{"compound": "Mg13Co", "space_group": "C2/m", "method": "DFT (r2SCAN)", "a [Å]": 12.34, "cell length b [Å]": 8.711, "lattice parameter c [Å]": 5.614}
{"compound": "Ag3In", "space_group": "P63/mmc", "system": "Zn substituting for In, 1 in 6", "method": "DFT (r2SCAN)", "a [Å]": 5.912, "lattice parameter c [Å]": 4.767, "average distance from the impurity site to the 12 nearest atoms [Å]": 2.901, "relative change in volume per atom [%]": -1.639}
{"compound": "tetragonal AlPu3", "space_group": "P4mm, no. 99", "method": "DFT-PBEsol", "a [Å]": 4.559, "lattice parameter c [Å]": 3.757}
{"compound": "Ba2CN2Br2", "space_group": "C2/m", "method": "hybrid DFT (HSE06)", "a [Å]": 10.30, "cell length b [Å]": 4.664, "lattice parameter c [Å]": 7.904, "D_calc [g/cm3]": 4.174, "average nearest-neighbour interatomic distance [Å]": 2.267, "interaxial angle β in the conventional cell [deg]": 96.26}
{"compound": "cubic ZnMnCs2F6", "space_group": "Fm-3m, no. 225", "system": "Al dopant on a Zn site, 1 in 4", "method": "DFT (r2SCAN)", "a [Å]": 8.598, "average distance from the impurity site to the 6 nearest atoms [Å]": 1.844, "relative change in volume per atom [%]": 2.221}
{"compound": "orthorhombic Cu3AgSr2As4", "space_group": "C222, no. 21", "method": "DFT (r2SCAN)", "a [Å]": 6.138, "cell length b [Å]": 6.170, "lattice parameter c [Å]": 10.28}
{"compound": "Rb3InI4", "space_group": "Cmmm", "system": "Cs substituting for Rb (site 1 of 2), 1 in 12", "method": "hybrid DFT (HSE06)", "a [Å]": 10.43, "cell length b [Å]": 14.74, "lattice parameter c [Å]": 5.214, "average distance from the impurity site to the 6 nearest atoms [Å]": 3.845, "relative change in volume per atom [%]": 0.929}
{"compound": "monoclinic palladium sulfate", "space_group": "C2/c, no. 15", "system": "As dopant on an O site (site 2 of 2), 1 in 32", "method": "DFT-PBEsol", "a [Å]": 7.169, "cell length b [Å]": 6.772, "lattice parameter c [Å]": 7.516, "average distance from the dopant site to its nearest neighbor [Å]": 2.285, "relative change in volume per atom [%]": 2.643}
{"compound": "VTe2", "space_group": "P-3m1", "system": "Pt substituting for V, 1 in 9", "method": "rVV10", "a [Å]": 3.811, "lattice parameter c [Å]": 6.384, "average distance from the impurity site to the 6 nearest atoms [Å]": 2.740, "relative change in volume per atom [%]": 0.682}
{"compound": "FeIr3", "space_group": "P4/mmm", "system": "W substituting for Fe, 1 in 8", "method": "DFT-PBEsol", "a [Å]": 3.783, "lattice parameter c [Å]": 3.781, "average distance from the impurity site to the 12 nearest atoms [Å]": 2.686, "relative change in volume per atom [%]": 1.221}
{"compound": "tetragonal Au2Ni", "space_group": "I4/mmm, no. 139", "method": "DFT (r2SCAN)", "a [Å]": 2.878, "lattice parameter c [Å]": 10.96}
{"compound": "triclinic Ga5In2P2As5", "space_group": "P1, no. 1", "system": "Cd dopant on an In site (next to 4 As), 1 in 4", "method": "DFT (r2SCAN)", "a [Å]": 4.004, "cell length b [Å]": 7.015, "lattice parameter c [Å]": 12.26, "average distance from the impurity site to the 4 nearest atoms [Å]": 2.612, "relative change in volume per atom [%]": -0.312}
{"compound": "orthorhombic ordered Cd0.5Hg0.5Te", "space_group": "Fdd2, no. 43", "method": "hybrid DFT (HSE06)", "a [Å]": 9.277, "cell length b [Å]": 9.279, "lattice parameter c [Å]": 13.14, "D_calc [g/cm3]": 6.670, "average nearest-neighbour interatomic distance [Å]": 2.842, "average bond length from Te to its 4 closest atoms [Å]": 2.843}
{"compound": "orthorhombic In3Sc2YN6", "space_group": "Pmmm, no. 47", "system": "C dopant on a N site (next to 2 In and 4 Sc), 1 in 12", "method": "DFT (r2SCAN)", "a [Å]": 3.293, "cell length b [Å]": 4.669, "lattice parameter c [Å]": 9.914, "average distance from the impurity site to the 6 nearest atoms [Å]": 2.315, "relative change in volume per atom [%]": 0.886}
{"compound": "tetragonal iron trigallide", "space_group": "P42/mnm, no. 136", "system": "Au dopant on a Ga site (2-fold site), 8.33% Au", "method": "DFT (r2SCAN)", "remark": "doubtful", "a [Å]": 6.279, "lattice parameter c [Å]": 6.482, "average distance from the impurity site to the 2 nearest atoms [Å]": 2.614, "relative change in volume per atom [%]": 2.735}
{"compound": "tetragonal Ba4P2S", "space_group": "I41/amd, no. 141", "method": "DFT (r2SCAN)", "a [Å]": 9.446, "lattice parameter c [Å]": 13.32}
{"compound": "HfZr3NbS10", "space_group": "P3m1", "method": "r2SCAN+D3(BJ)", "a [Å]": 3.603, "lattice parameter c [Å]": 29.21}
{"compound": "tetragonal platinum(II) sulfide", "space_group": "P42/m, no. 84", "system": "I dopant on a S site, 1 in 16", "method": "DFT (r2SCAN)", "a [Å]": 6.520, "lattice parameter c [Å]": 6.667, "average distance from the impurity site to the 4 nearest atoms [Å]": 2.553, "relative change in volume per atom [%]": 2.951}
{"compound": "triclinic SnV3O8", "space_group": "P1, no. 1", "system": "Ga dopant on a vanadium site (site 3 of 3), 1 in 9", "method": "hybrid DFT (HSE06)", "a [Å]": 3.770, "cell length b [Å]": 6.415, "lattice parameter c [Å]": 6.549, "average distance from the impurity site to the 5 nearest atoms [Å]": 1.962, "relative change in volume per atom [%]": -0.282}
{"compound": "cubic AlCuCoTi", "space_group": "F-43m, no. 216", "system": "W dopant on a Ti site, 1 in 8", "method": "DFT (r2SCAN)", "a [Å]": 5.881, "average distance from the impurity site to the 8 nearest atoms [Å]": 2.534, "relative change in volume per atom [%]": 0.087}
{"compound": "Ba4Pd3", "space_group": "I-43d", "system": "Ni substituting for Pd, 1 in 12", "method": "DFT (r2SCAN)", "a [Å]": 9.790, "average distance from the impurity site to the 4 nearest atoms [Å]": 3.134, "relative change in volume per atom [%]": -0.527}
{"compound": "hexagonal AlTi6As2", "space_group": "P-62m, no. 189", "system": "Cd dopant on an Al site, 16.7% Cd", "method": "DFT (r2SCAN)", "a [Å]": 6.875, "lattice parameter c [Å]": 3.611, "average distance from the impurity site to the 9 nearest atoms [Å]": 2.685, "relative change in volume per atom [%]": 0.542}
{"compound": "In2GaP3", "space_group": "Cm", "method": "DFT (r2SCAN)", "a [Å]": 15.06, "cell length b [Å]": 4.056, "lattice parameter c [Å]": 9.738}
{"compound": "orthorhombic Cu3AsS4", "expt.": "a = 7.426, b = 6.452, c = 6.163 Å (diffraction, on the paper's own axes)", "method": "DFT-PBEsol", "a [Å]": 7.327, "cell length b [Å]": 6.356, "lattice parameter c [Å]": 6.081}
{"compound": "rhombohedral ordered Ga0.375Al0.625As0.75Sb0.25", "space_group": "R3m, no. 160", "system": "Ge dopant on an As site (site 4 of 6), 16.7% Ge", "method": "DFT (r2SCAN)", "a [Å]": 4.091, "lattice parameter c [Å]": 81.47, "average distance from the impurity site to the 4 nearest atoms [Å]": 2.532, "relative change in volume per atom [%]": 0.691}
{"compound": "tetragonal Ga2MoTi3", "space_group": "P4/mmm, no. 123", "method": "DFT (r2SCAN)", "a [Å]": 3.221, "lattice parameter c [Å]": 9.101}
{"compound": "GdCu2O4", "space_group": "I41/a", "system": "N substituting for O, 1 in 16", "method": "DFT-PBEsol", "a [Å]": 5.667, "lattice parameter c [Å]": 9.558, "average distance from the impurity site to the 2 nearest atoms [Å]": 1.844, "relative change in volume per atom [%]": 0.024}
{"compound": "rhombohedral RuNi2CaO6", "space_group": "R3, no. 146", "method": "DFT (r2SCAN)", "a [Å]": 5.163, "lattice parameter c [Å]": 13.97}
{"compound": "rhombohedral CuLaO3", "system": "Mn dopant on a Cu site, 1 in 8", "method": "DFT (r2SCAN)", "a [Å]": 5.500, "lattice parameter c [Å]": 13.19, "average distance from the impurity site to the 6 nearest atoms [Å]": 1.901, "relative change in volume per atom [%]": 0.545}
{"compound": "tetragonal Ir2MoHg", "space_group": "P4/mmm, no. 123", "method": "DFT (r2SCAN)", "a [Å]": 2.845, "lattice parameter c [Å]": 7.873, "D_calc [g/cm3]": 17.75, "average nearest-neighbour interatomic distance [Å]": 2.722, "average bond length from Ir to its 12 closest atoms [Å]": 2.827}
{"compound": "rhombohedral BiRhMg2O6", "space_group": "R3, no. 146", "system": "Pt dopant on a Rh site, 1 in 4", "method": "DFT (r2SCAN)", "a [Å]": 5.284, "lattice parameter c [Å]": 14.11, "average distance from the impurity site to the 6 nearest atoms [Å]": 2.021, "relative change in volume per atom [%]": 0.984}
{"compound": "orthorhombic Ag2Au", "space_group": "Immm, no. 71", "system": "Pd dopant on an Au site, 1 in 9", "method": "DFT (r2SCAN)", "a [Å]": 2.879, "cell length b [Å]": 4.135, "lattice parameter c [Å]": 8.678, "average distance from the impurity site to the 12 nearest atoms [Å]": 2.879, "relative change in volume per atom [%]": -0.605}